Simulation summary

Compound & Symmetry & Method & Heat of formation [eV per atom] & measured \\
\hline
orthorhombic SmMnO$_3$ & - & r2SCAN & -3.0 & - \\
2H-MoTe2 & P63/mmc & r²SCAN+D4 & -0.3 & MoTe2 (P21/m): formation enthalpy = -84 kJ/mol (powder, 298.15 K, quoted from O'Hare and Hope) \\
Mg1 Rh1 Zn2 & Fm$\bar{3}$m & r2SCAN & -0.4 & - \\
Ca1 Ge1 Mn1 & P4/nmm & r2SCAN & -0.6 & - \\